According to PBE, diamond cubic Si [Fd-3m, #227] has a volume of 20 Å³ per atom. In the lab, it shows a volume of 20.02 Å³/atom (diffraction).

At the PET-OMAD-S (machine-learned potential) level, Zr2CN [P-3m1] shows a volume of 12 Å³ per atom.

According to MACE-MPA-0 (machine-learned potential), Ti3Co3Ge2Si [P-6] (+1.5% biaxial strain in the (10-10) plane) has a volume of 14 Å³ per atom.

At the PBE level, CrMnPt2Cd2 [R3m, #160] (remark: not the ground state) shows a volume of 21 Å³ per atom.